formula, symmetry, case, functional, remark, calculated band gap [eV], lab value
InGaPAs, P3m1, -, HSEsol, -, 0.58, -
LaLu5ScAlO12, Cm, -, DFT-HSE06, -, 5.49, -
Ca₂SbBr, No. 187, -, SCAN, -, 1.59, -
Ge₄STeSe₂, No. 6, -, r²SCAN+rVV10, -, 0.90, -
monoclinic ZrO2, P21/c, "(001) surface, 10.4 Å film", HSE06@PBE, -, 5.47, bulk ZrO2 (P21/c): band gap = 5.5 eV
Ti, P6/mmm, "(11-20) surface, 9.1 Å film", DFT-PBE, -, 0.00, "bulk Ti (hexagonal): band gap = 0 eV (a metal, no gap)"
rock-salt indium mononitride, No. 225, -, r²SCAN+rVV10, -, 0.45, "InN (phase not stated): band gap = 0.7 eV (298 K, low doping, approximate)"
In (indium metal), -, "(0001)-oriented film, about 14 Å thick", DFT (LDA), -, 0.00, -
(001)-oriented rock-salt thallium monobromide surface, -, 16.9 Å film, PBE0@PBE, -, 3.96, "bulk TlBr (CsCl type, Pm-3m): band gap = 2.7 eV (approximate)"
(11-20)-oriented K₂PtSi₂ surface, No. 164, 11.5 Å film, DFT-r2SCAN, doubtful: the gap is so narrow that the bands may be crossed or inverted, 0.05, -
Ni3Si, Pm-3m, "(111) surface, 6.0 Å film", DFT-PBEsol, -, 0.00, "bulk Ni3Si (Pm-3m): band gap = 0 eV (metallic, no gap)"
monoclinic Cr₅Te₈, -, -, DFT-PBEsol, -, 0.00, -